When ZnSb₂Te (space group R3m) is calculated with r²SCAN+D3(BJ), the V/N is 31.0 Å³/atom.

We ran PBEsol on B₂PSb (space group R3m) (+1% [0001] uniaxial strain) and found that its V/N is 14.8 Å³/atom.

When the zirconium molybdenum sulfide ZrMoS₄ (space group Pmmn) is calculated with BEEF-vdW, the V/N is 21.7 Å³/atom.

When FePt2Ni (space group P4/mmm) (-0.75% uniaxial strain along [001]) is calculated with HSEsol, the V/N is 13.3 Å³/atom.

We ran r²SCAN+SOC on the tungsten molybdenum carbide W₃MoC₄ (space group Amm2) and found that its V/N is 10.4 Å³/atom.

We ran PBEsol on intermetallic MgAlIn₂ (space group I4̄m2) (under biaxial strain of +1.5% in the (001) plane) and found that its V/N is 22.1 Å³/atom.

When the rubidium sodium titanium telluride Rb₂Na₂TiTe₄ (space group C222) is calculated with LDA, the V/N is 36.5 Å³/atom.

We ran rev-vdW-DF2 on ZnAl2SnO6 (space group P-3m1) and found that its V/N is 11.4 Å³/atom.

When intermetallic Ca₃Mg₂Al (space group P4/mmm) is calculated with PBEsol, the V/N is 28.2 Å³/atom.

When Ti2TaVC2 (space group Cm) is calculated with PET-OMat-S (machine-learned potential), the V/N is 12.9 Å³/atom.

We ran HSE06 on GeO2 (space group I-4m2) and found that its V/N is 17.6 Å³/atom. Experiment gives GeO2 (P42/mnm) a volume of 9.26 Å³/atom (diffraction).

We ran SCAN on the nickel aluminum antimonide NiAlSb (space group F4̄3m) and found that its V/N is 17.0 Å³/atom.

We ran r²SCAN+D3(BJ)-ATM on Bi2Sn2O7 (space group C2/m) and found that its V/N is 17.2 Å³/atom.

We ran PET-MAD-S 1.6 (machine-learned potential) on Ru2Rh4In5Ga (space group I4mm) (+1% uniaxial strain along [110]) and found that its V/N is 16.0 Å³/atom.

When Hf3TiRu2Pt2Sb4 (space group C2) is calculated with PBEsol, the V/N is 20.2 Å³/atom.

When intermetallic Ta₃V (space group P2/m) is calculated with PBEsol, the V/N is 16.6 Å³/atom.

When the copper indium gallium oxide Cu₂InGaO₄ (space group P6̄m2) is calculated with PBEsol, the V/N is 12.3 Å³/atom.

We ran r2SCAN on CdNiC₂O₆ (space group R3̄) (under biaxial strain of -1% in the (0001) plane) and found that its V/N is 10.1 Å³/atom.

We ran r2SCAN on tetragonal CdAg₂I₄ (space group I4̄2m) and found that its V/N is 38.4 Å³/atom.

We ran PBEsol on Ga3Al2AsSb4 (space group R3m) (-0.8% uniaxial strain along [0001]) and found that its V/N is 27.5 Å³/atom.

When barium zinc oxide (space group P3₁21) (-1.2% [0001] uniaxial strain) is calculated with r2SCAN, the V/N is 16.7 Å³/atom. Experimentally, unstrained BaZnO2 (P3121) has a volume of 17.00 Å³/atom (diffraction).

We ran PBEsol on intermetallic ZrAgAl₂ (space group P4/mmm) and found that its V/N is 17.3 Å³/atom.

When BaHBrCl (space group Pm) (at a pressure of 1 GPa) is calculated with LDA, the V/N is 24.1 Å³/atom.

We ran HSE06 on potassium calcium bromide (space group R3̄) and found that its V/N is 37.0 Å³/atom.